First-principles data

Task: estimate the GGA-PBE result for tin antimonide (space group F-43m, No. 216).
Answer: cell volume per atom 41 Å^3/atom
In the lab, SnSb (Fm-3m) shows a volume of 28.79 Å³/atom (diffraction).

Task: estimate the GGA-PBE result for ZnCdSSe (space group Pmm2, No. 25) ((001)-plane biaxial strain: -0.8%).
Answer: cell volume per atom 25 Å^3/atom

Task: estimate the GGA-PBE result for InCuO (space group Cmme).
Answer: calculated bandgap 0.0 eV

Task: estimate the PBE+rVV10L result for Pb2LaNbO6 (space group Fm-3m) (remark: doubtful: it includes the strain energy of another functional's geometry).
Answer: ΔH_f -2.2 eV/atom

Task: estimate the PET-MAD-S 1.6 (machine-learned potential) result for Al4PAs3 (space group P-4m2, No. 115).
Answer: lowest ω_opt(Γ) (< 0 if imaginary) 87.05 cm⁻¹

Q: What does HSE06@PBE give for a sheet of Bi3Sb3SeS2Te6 (-1.6% biaxial strain in its plane)?
A: The calculated bandgap is 1.3 eV.

Task: estimate the GGA-PBE result for BaMnPBi (space group I4/mmm, No. 139) (uniaxially strained by -3% along [001]) (remark: not the ground state).
Answer: average strain perpendicular to the loading direction 0.721 %

Q: What does HSE give for SnTiSi2O8 (space group P3, No. 143) (P3 ordered phase, 88% dissimilar pairs) (remark: doubtful: it includes the strain energy of another functional's geometry)?
A: The energy relative to the P3 ordering with 25% unlike pairs is -21.83 meV per atom.

Q: What does r2SCAN+D4 give for B2NP (space group P-6m2) (remark: without LO-TO splitting)?
A: The maximum zone-center phonon frequency (no LO-TO splitting) is 1367 cm⁻¹.

Task: estimate the GGA-PBEsol result for Ga4As3Sb (space group Cm, No. 8) (+1.5% biaxial (001) strain at constant perpendicular cell length).
Answer: avg. NN distance r_NN 2.493 angstrom, shortest As–neighbor distance in the first coordination shell 2.449 angstrom and d_max from As to its first coordination shell 2.514 angstrom

Q: What does GGA-PBE give for Li3Pb (space group Fm-3m)?
A: The mean density of states in a window of roughly ±0.2 eV centred on E_F is 0.327 states/eV per atom, the Fermi-surface average of v_F is 8.247 10⁵ m/s, the G_VRH is 16.44 GPa, the modulus of elasticity (Hill average) is 40.55 GPa, the c11 is 33.59 GPa and the c12 is 21.17 GPa.

Q: What does PET-OMat-S (machine-learned potential) give for BeCo2Ti (space group Fm-3m, No. 225)?
A: The cell volume per atom is 11 Å^3/atom.

Q: What does r²SCAN give for InSc3N4 (space group Pm-3m, No. 221) (P = 15 GPa)?
A: The cell volume per atom is 11 Å^3/atom.

Task: estimate the GGA-PBE result for AlSc3N4 (space group R-3m, No. 166) (uniaxially strained by -2% along [11-20]).
Answer: calculated smallest direct gap 1.318 eV

Q: What does SCAN give for NbVLi2O6 (space group R-3, No. 148) (remark: doubtful: it includes the strain energy of another functional's geometry)?
A: The ΔH_f is -2.7 eV/atom.

Task: estimate the GFN1-xTB (tight binding) result for a 2D form of germanium.
Answer: mean density of states in a window of roughly ±0.2 eV centred on E_F 0.112 states/eV per atom and mean in-plane stiffness (2D Young's modulus) 48.40 N/m

Q: What does GLLB-SC give for Ga5Al3N8 (space group Cm) (-1.5% uniaxial strain along [001])?
A: The effective mass of electrons is 0.25 m0.

Task: estimate the PET-OMat-S (machine-learned potential) result for ScAlN2 (space group R-3m) (+1% uniaxial strain along [11-20]).
Answer: lowest ω_opt(Γ) (< 0 if imaginary) 200.6 cm⁻¹

Task: estimate the GGA-PBE result for In2GeSiO7 (space group C2/m) (C2/m order with 100% unlike pairs).
Answer: cell volume per atom 13 Å^3/atom

Task: estimate the HSE06@PBE result for gamma-tellurium(IV) oxide (space group P212121, No. 19) ((001)-plane biaxial strain: +1.5%).
Answer: calculated bandgap 4.0 eV
Experimentally, unstrained TeO2 (P41212) has an optical gap of 3.5 eV.

Q: What does r²SCAN give for L10 NiFe (remark: doubtful: it includes the strain energy of another functional's geometry)?
A: The ΔH_f is -0.1 eV/atom.

Task: estimate the PET-OMat-S (machine-learned potential) result for GaB4N5 (space group R3m, No. 160) ((10-10)-plane biaxial strain: -1%).
Answer: total energy per atom referenced to zero strain 3.310 meV per atom and average in-plane normal stress (+ tensile, − compressive) -7.829 GPa

Task: estimate the LDA result for rock-salt lithium chloride (space group Fm-3m, No. 225) (+3% biaxial (111) strain at constant perpendicular cell length).
Answer: static k value 13
In experiments on unstrained LiCl (NaCl type, Fm-3m), the static permittivity is 12 (infrared reflectivity oscillator fit).

Task: estimate the GGA-PBEsol result for diniobium pentoxide (space group I4/mmm, No. 139).
Answer: calculated bandgap 0.9 eV
As measured, Nb2O5 (phase not stated) has a band gap of 3.4 eV (n-type).

Task: estimate the GGA-PBE result for Fe2SiP (space group Pmc21, No. 26) (FM state).
Answer: cell volume per atom 11 Å^3/atom

Task: estimate the AM05 result for WZ aluminium arsenide ((10-10)-plane biaxial strain: -2%) (remark: without LO-TO splitting).
Answer: maximum zone-center phonon frequency (no LO-TO splitting) 373 cm⁻¹
In experiments on unstrained AlAs (zinc blende, F-43m), the highest zone-centre phonon is 363 cm⁻¹ (Raman).

Q: What does PET-OMAD-S (machine-learned potential) give for Ge4S2SeTe (space group Cm, No. 8) (uniaxially strained by +1.5% along [001])?
A: The total energy per atom referenced to zero strain is 0.817 meV per atom and the σ (uniaxial, tension positive) is 0.833 GPa.

Task: estimate the GGA-PBEsol result for ZrS2 (space group P63/mmc) (remark: doubtful: it includes the strain energy of another functional's geometry).
Answer: relative total energy (Fm-3m phase taken as zero) -48.16 meV per atom

Q: What does PET-MAD-S 1.6 (machine-learned potential) give for SnGaAg2 (space group P-6m2, No. 187) (remark: without LO-TO splitting)?
A: The maximum zone-center phonon frequency (no LO-TO splitting) is 167 cm⁻¹.

Task: estimate the GGA-PBE result for ZnPdBaAs2 (space group C2/m, No. 12) ((001)-plane biaxial strain: +1.6%).
Answer: a 13.23 angstrom, b lattice parameter 4.363 angstrom, cell length c 8.578 angstrom, density ρ 6.564 g cm⁻³, avg. NN distance r_NN 2.739 angstrom and shortest As–neighbor distance in the first coordination shell 2.537 angstrom

Task: estimate the WC result for TiCrCN (space group R3m, No. 160) (+2% biaxial (0001) strain at constant perpendicular cell length) (remark: not the ground state).
Answer: mean density of states in a window of roughly ±0.2 eV centred on E_F 0.657 states/eV per atom, Fermi-surface average of v_F 2.729 10⁵ m/s, spin polarization near the Fermi level 43.32 % and largest on-site spin moment 1.810 μB

Q: What does SevenNet-0 (machine-learned potential) give for NbHfSr2O6 (space group P4/mmm, No. 123)?
A: The ΔH_f is -3.1 eV/atom.